{"compound": "V2MoZn", "space_group": "P4/nmm", "method": "r2SCAN", "E_f [eV per atom]": -0.04}
{"compound": "alpha-SnS", "space_group": "Pnma, No. 62", "system": "at 4.5 GPa", "method": "GLLB-SC", "theoretical direct gap Eg,dir [eV]": 1.124, "experiment": "SnS (Pnma) at ambient pressure: smallest direct gap = 1.23 eV (20 K, photoreflectance)"}